LaGaH₆ (space group No. 166); optB86b-vdW; average volume per atom: 9.3 Å3/atom
Hf₃PN (space group No. 63); HISS; average volume per atom: 15.3 Å3/atom
CaYSe2 (space group R-3m); r2SCAN; average volume per atom: 24.8 Å3/atom
IrPt₆Ag₃ (space group No. 156); r2SCAN; average volume per atom: 15.7 Å3/atom
chalcopyrite cadmium tin diarsenide, (110)-plane biaxial strain: -0.75%; PBEsol; average volume per atom: 27.8 Å3/atom
NiPt₃O₈ (space group No. 164); LDA+U; average volume per atom: 10.4 Å3/atom
CoSn₄ (space group No. 125), (001)-plane biaxial strain: +1%; PET-MAD-S 1.6 (machine-learned potential); average volume per atom: 23.0 Å3/atom
FeSnAl (space group No. 107); PBEsol; average volume per atom: 15.2 Å3/atom
YTiNbIr₂ (space group No. 119); PBEsol; average volume per atom: 19.4 Å3/atom
TaNi₇ (space group No. 139); PET-OMat-S (machine-learned potential); average volume per atom: 11.6 Å3/atom
BaSr₅Au₄Zn₄As₈ (space group No. 12), at 1 GPa; PBEsol; average volume per atom: 23.4 Å3/atom
CaCo₂As₂ (space group No. 139); PET-OMat-S (machine-learned potential); average volume per atom: 16.5 Å3/atom
Ag3Ga2AlSeS5 (space group P1); HSE06; average volume per atom: 22.1 Å3/atom
TaSi2 (space group Pnma); PET-OMat-S (machine-learned potential); average volume per atom: 15.5 Å3/atom [measured: TaSi2 (P6422): volume = 14.47 Å³/atom (diffraction)]
BeCAs₂ (space group No. 122); BEEF-vdW; average volume per atom: 15.8 Å3/atom
rhombohedral barium titanium oxide; SevenNet-l3i5 (machine-learned potential); average volume per atom: 13.6 Å3/atom [measured: volume = 12.84 Å³/atom (diffraction)]
RbVS₂O₈ (space group No. 12); r2SCAN; average volume per atom: 14.5 Å3/atom
C₄₈H₂₀Cl₄ (space group No. 2), at 2 GPa; r2SCAN+D3(BJ); average volume per atom: 9.2 Å3/atom [measured: C48H20Cl4 (P-1) at ambient pressure: volume = 10.75 Å³/atom (200 K, diffraction)]
Fe₃CoMnNi (space group No. 99), (001)-plane biaxial strain: -1.6%; MEAM (force field); average volume per atom: 11.6 Å3/atom
MgCu2TiS4 (space group I-4); LDA; average volume per atom: 18.8 Å3/atom
Cs2ScI5 (space group P4/mmm), +0.75% uniaxial strain along [001]; HSE06; average volume per atom: 52.0 Å3/atom
WMn₂Al (space group No. 123); LDA (remark: doubtful); average volume per atom: 12.2 Å3/atom
Hg₂MgTe₃ (space group No. 139); r2SCAN; average volume per atom: 27.9 Å3/atom
Fe₂CoSn (space group No. 216); PET-OMat-S (machine-learned potential); average volume per atom: 13.3 Å3/atom
Cd₆S₅Se (space group No. 160), at 0.5 GPa; PBEsol; average volume per atom: 25.2 Å3/atom
La₄Ti₃O₁₂ (space group No. 148), at 12 GPa; HSE06; average volume per atom: 11.5 Å3/atom [measured: La4Ti3O12 (R-3) at ambient pressure: volume = 12.33 Å³/atom (diffraction)]
L12 Ni₃Fe, (111)-plane biaxial strain: +3%; PBEsol; average volume per atom: 11.1 Å3/atom [measured: unstrained Ni3Fe (Pm-3m): volume = 11.14 Å³/atom (diffraction)]
CaZn₇O₁₂ (space group No. 204), (001)-plane biaxial strain: +2%; SevenNet-0 (machine-learned potential); average volume per atom: 11.1 Å3/atom
PAt₃ (space group No. 148), (0001)-plane biaxial strain: +0.75%; rev-vdW-DF2; average volume per atom: 37.9 Å3/atom
ilmenite-type ZnSnO3 (space group R-3), -1% uniaxial strain along [0001]; HSE06; average volume per atom: 11.4 Å3/atom
C₃HClS₃ (space group No. 14); r2SCAN+D3(BJ); average volume per atom: 17.8 Å3/atom [measured: volume = 18.71 Å³/atom (295 K, diffraction)]
Fe₃Pd₃Co₂ (space group No. 47); SevenNet-0 (machine-learned potential) (remark: doubtful: it relaxed to a cell whose proportions differ from the given one's by over 8%); average volume per atom: 13.0 Å3/atom